Computed values

According to r²SCAN0, marshite (CuI) (remark: without LO-TO splitting) has a top zone-centre optical mode of 126 cm-1. Experiment gives it a highest zone-centre phonon of 133.3 cm⁻¹ (zinc blende (gamma), single crystal, 10 K, first-order Raman scattering). According to rVV10, CdI2-type MnI₂ has a V/N of 33.6 Å³/atom.